First-principles data

We ran r2SCAN meta-GGA on a Si atom occupying a N lattice site in SrCa2N2 (P-3m1) (substitution level 1/12) (remark: doubtful) and found that its largest spin moment on one atom is 0.420 μB.
We ran WC on Ba5Cr5O14 (P-3m1) (remark: not the ground state; doubtful: the moment doesn't fit the electron count, so bands are partly filled on this k-mesh) and found that its largest spin moment on one atom is 1.854 μB. Experimentally, it has an ordered moment of 2.1 μB (5-layer polytype, for Cr, 5 K, neutron powder diffraction).
We ran r2SCAN-L on RbFeS2O8 (P-3) (remark: not the ground state) and found that its largest spin moment on one atom is 4.056 μB.
We ran DFT (PBEsol) on Y11ErO18 (P31m) and found that its largest spin moment on one atom is 2.872 μB.